Calculated properties

- cubic Ag₂O (space group Pn3̄m): HSE06 calculated electronic band gap 1.14 eV [experimental value: band gap = 1.2 eV (300 K)]
- LaGaI₄ (space group C2/m): r²SCAN+rVV10 E_f -1.21 eV atom⁻¹
- C₅H₉NS₂ (space group P1̄): r²SCAN+rVV10 E_f -0.13 eV atom⁻¹
- La₂FeSn₂ (space group C2/m): r²SCAN average Bader volume of La 26.1 Å³, average Bader volume of Fe 19.3 Å³, average Bader volume of Sn 33.7 Å³
- ScTiSi (space group P6̄2m): r²SCAN imaginary part of the dielectric constant due to interband transitions at 3 eV 12, imaginary part of the dielectric constant due to interband transitions at 5 eV 6.7
- BaSc₄Zn₅ (space group P4/mmm): r²SCAN R at λ = 450 nm 51 %, R at λ = 550 nm 50 %, R at λ = 633 nm 51 %, R at λ = 650 nm 52 %
- SrNb₂As₂ (space group I4/mmm): r²SCAN interband ε_2 averaged over 800–2500 nm 10
- C₁₂H₃₂Br₂NiO₄S₆ (space group P1̄): r²SCAN+rVV10 shifted to the HSE06 gap n (λ = 589 nm, E at 53° to c) 1.78, principal refractive index at 589 nm (19° from a) 1.79, principal refractive index at 589 nm (35° from b) 1.79
- VRu (space group P2/m): r²SCAN Drude plasma frequency 3.17 eV, v_F,rms 3.36 ×10⁵ m/s, product of electrical resistivity ρ and carrier mean free path λ 18.5 ×10⁻¹⁶ Ω m², ħω_p,min 2.50 eV, largest intraband plasma frequency 3.72 eV, ρλ along the most favorable axis 13.4 ×10⁻¹⁶ Ω m²
- La₂GeO₂S₃ (space group Pnma): r²SCAN Ge–S nearest-neighbor distance 2.17 Å, La–O nearest-neighbor distance 2.40 Å
- C₅H₇N₃S (space group P2₁/c): r²SCAN+rVV10 shifted to the HSE06 gap refractive index extrapolated to infinite wavelength 1.79, ion-clamped dielectric constant 3.19, n at 589 nm 1.83, Δn(λ → ∞) 0.370, birefringence at 589 nm 0.410, Abbe coefficient 28
- Y₂Zr₂GaSb (space group I4mm), 121Sb Mössbauer effect: r²SCAN δ(Sb) relative to InSb 1.98 mm/s, Mössbauer quadrupole coupling of antimony -0.70 mm/s, electric field gradient (EFG) V_zz at antimony nuclei 1.60 ×10²¹ V/m², asymmetry parameter η of the Sb EFG tensor 0.00
- CuIn₃Ga₃Ge₂ (space group P6̄2m): r²SCAN per-atom electron population of the occupied Ge(4p) states 2.7, barycentre of the filled part of the Ge 4p band referenced to the Fermi energy -3.42 eV
- HfNb₃ (space group Immm): r²SCAN hyperbolic bandwidth 0.00 eV, interband ε_2 averaged over 800–2500 nm 49
- ordered In₂.₅Ga₀.₅Sn₂ (space group P4/mmm): r²SCAN imaginary part of the dielectric constant due to interband transitions at 0.5 eV 81, imaginary part of the dielectric constant due to interband transitions at 0.75 eV 85, imaginary part of the dielectric constant due to interband transitions at 1 eV 53, imaginary part of the dielectric constant due to interband transitions at 1.25 eV 35, imaginary part of the dielectric constant due to interband transitions at 1.5 eV 26, imaginary part of the dielectric constant due to interband transitions at 2 eV 13
- CsTlGeOSe₂ (space group C2/m): HSE06 calculated smallest direct gap 2.92 eV, calculated E_gap with SO coupling 2.75 eV, calculated lowest direct energy gap with spin–orbit effects 2.80 eV
- Rb₅OBr (space group C2/c): r²SCAN+rVV10 electron population outside the atomic regions per formula unit 0.27
- MgBrCl (space group P21/m): r²SCAN+rVV10 electric field gradient (EFG) V_zz at magnesium nuclei 0.195 ×10²¹ V/m², asymmetry parameter η of the Mg EFG tensor 0.15, Mg quadrupolar coupling constant C_Q (absolute value) 0.939 MHz, position of the highest-frequency peak in the magnesium NQR spectrum 0.280 MHz, electric field gradient (EFG) V_zz at bromine nuclei 2.50 ×10²¹ V/m², asymmetry parameter η of the Br EFG tensor 0.98
- Tl₄CdPu₃O₁₂ (space group Im3̄m): r²SCAN+U average Bader volume of Tl 24.9 Å³, average Bader volume of Cd 14.8 Å³, average Bader volume of Pu 13.6 Å³, average Bader volume of O 13.4 Å³
- YbRh2Si2 (space group I4/mmm): r²SCAN ε_1 at 633 nm -1.7, imaginary permittivity ε″ at 633 nm 17
- Ca₃Au₂As (space group P3̄m1): r²SCAN electric field gradient (EFG) V_zz at arsenic nuclei 1.54 ×10²¹ V/m², asymmetry parameter η of the As EFG tensor 0.00, As quadrupolar coupling constant C_Q (absolute value) 11.6 MHz, position of the highest-frequency peak in the arsenic NQR spectrum 5.80 MHz
- RaCuCmS₃ (space group Cmcm): r²SCAN+rVV10 hole effective mass along the a axis 0.76 m_0, effective hole mass along the crystallographic c axis 2.0 m_0, b-axis hole effective mass 2.4 m_0
- Na₃Dy₂BiTe₆ (space group C2/m): r²SCAN+rVV10 m_e* 0.78 m_0
- CsRb3I4 (space group Cmmm): r²SCAN+rVV10 Rb–I nearest-neighbor distance 3.63 Å, Cs–I nearest-neighbor distance 3.77 Å
- NiCu₃ (space group C2/m): r²SCAN shear modulus 64.6 GPa, Young's modulus 173 GPa, ν 0.34, density ρ 9.31 g/cm3, bulk modulus −V(∂P/∂V) 180 GPa, universal anisotropy index A^U 1.8
- MgIrGa4 (space group Pmma): r²SCAN worst-axis ρ_0λ 34.7 ×10⁻¹⁶ Ω m²
- PrAsTe (space group Pnma): r²SCAN+rVV10 mean atomic volume 27.6 Å³/atom [experimental value: volume = 26.90 Å³/atom (153 K, diffraction)]
- C₁₀H₈B₂N₄F₄ (space group C2/m): r²SCAN+rVV10 electric field gradient (EFG) V_zz at boron nuclei -0.50 ×10²¹ V/m², asymmetry parameter η of the B EFG tensor 0.86, B quadrupolar coupling constant C_Q (absolute value) 0.495 MHz, position of the highest-frequency peak in the boron NQR spectrum 0.276 MHz, electric field gradient (EFG) V_zz at fluorine nuclei 14.8 ×10²¹ V/m², asymmetry parameter η of the F EFG tensor 0.04
- IrInGa (space group Pnma), 193Ir Mössbauer effect: r²SCAN Ir isomer shift relative to Ir metal -0.15 mm/s
- LiOsO₂F₂ (space group P2₁/c): r²SCAN average Bader volume of Li 3.1 Å³, average Bader volume of Os 10.6 Å³, average Bader volume of O 12.0 Å³, average Bader volume of F 13.3 Å³
- HfTiAl (space group P6₃/mmc): r²SCAN Drude plasma frequency 3.57 eV, v_F,rms 3.25 ×10⁵ m/s, product of electrical resistivity ρ and carrier mean free path λ 13.0 ×10⁻¹⁶ Ω m², ħω_p,min 3.24 eV, largest intraband plasma frequency 4.14 eV, ρλ along the most favorable axis 10.5 ×10⁻¹⁶ Ω m²
- Sn₂OF₂ (space group C2/m): r²SCAN+rVV10 average Bader volume of Sn 23.2 Å³, average Bader volume of O 14.9 Å³, average Bader volume of F 14.4 Å³